- RbI (R3m): r2SCAN V/N 51 Å3/atom; vs measured: RbI (Fm-3m): volume = 49.47 Å³/atom (diffraction)
- Tb2O3 (P-3m1), +1% biaxial strain in the (0001) plane: PBEsol V/N 14 Å3/atom; vs measured: unstrained Tb2O3 (C2/m): volume = 14.19 Å³/atom (diffraction)
- orthorhombic IrNi<sub>2</sub>Cu<sub>2</sub> (Imm2): PBEsol V/N 12 Å3/atom
- orthorhombic ordered Ta<sub>0.5</sub>Nb<sub>0.5</sub>N (Imm2), ε<sub>biax</sub> = -2% in the (001) plane: PET-OMAD-S+D3(BJ) (machine-learned potential) V/N 10 Å3/atom
- trigonal MgPbSnTe<sub>3</sub> (P3m1): PBEsol V/N 30 Å3/atom
- cubic CoFe<sub>2</sub>Si (Fm-3m): OFR2 V/N 11 Å3/atom
- alpha-NbO2 (I41/a), +1% biaxial strain in the (001) plane: HSE06 V/N 12 Å3/atom; vs measured: unstrained NbO2 (I41/a): volume = 11.59 Å³/atom (diffraction)
- Ni2GeO4 (Fd-3m), +3% uniaxial strain along [110]: HSE06 V/N 10 Å3/atom